Simulation summary

When Hf2N2O (C2/m) is calculated with DFT-r2SCAN, the ΔHf is -2.51 eV per atom.
When Zr3Se (P6322) is calculated with DFT-r2SCAN (remark: doubtful: it includes the strain energy of another functional's geometry), the ΔHf is -0.51 eV per atom.
When AuCuP (P4/nmm) is calculated with DFT-PBE (remark: doubtful: it includes the strain energy of another functional's geometry), the ΔHf is 0.26 eV per atom.
We ran PBE+D3(BJ) on YAgSeTe (R3m) and found that its ΔHf is -1.01 eV per atom.
We ran PET-OMat-S (machine-learned potential) on SnSi5C3Ge3 (P3m1) and found that its ΔHf is 0.36 eV per atom.
When Zn6Cu2CO (P4/mmm) is calculated with DFT-PBE (remark: doubtful), the ΔHf is 0.27 eV per atom.
We ran SevenNet-l3i5 (machine-learned potential) on M'-YTaO4 (P2/c) and found that its ΔHf is -3.25 eV per atom. When YTaO4 (P2/c) is measured, the formation enthalpy is -2067 kJ/mol (M' monoclinic, powder, 298 K, oxide melt solution calorimetry with literature oxide enthalpies).
When KLaCrO4 (Cmmm) (moments aligned ferromagnetically) is calculated with DFT-PBE, the ΔHf is -2.39 eV per atom.
We ran DFT-PBEsol on Ge3C2S2 (P3) and found that its ΔHf is 0.46 eV per atom.
When TiSiC2 (P3m1) is calculated with DFT (LDA) (remark: doubtful: it includes the strain energy of another functional's geometry), the ΔHf is -0.11 eV per atom.
We ran optB88-vdW on HfTaC2 (R-3m) and found that its ΔHf is -0.94 eV per atom.
We ran PET-OMAD-S (machine-learned potential) on SrHfB4C4 (P4/m) and found that its ΔHf is -0.24 eV per atom.
When Sc2InGaSiO8 (Cm) is calculated with DFT-PBEsol, the ΔHf is -2.55 eV per atom.
We ran PET-OMat-S (machine-learned potential) on ZrWTi2N4 (P-3m1) and found that its ΔHf is -1.16 eV per atom.
When Pb2FeSi2O7 (P-421m) is calculated with PBE+U, the ΔHf is -2.43 eV per atom.
When gamma-CuI (F-43m) is calculated with PBE+D3(BJ), the ΔHf is -0.28 eV per atom. Measurements on it find a formation enthalpy of -0.351 eV/atom (marshite, 298 K).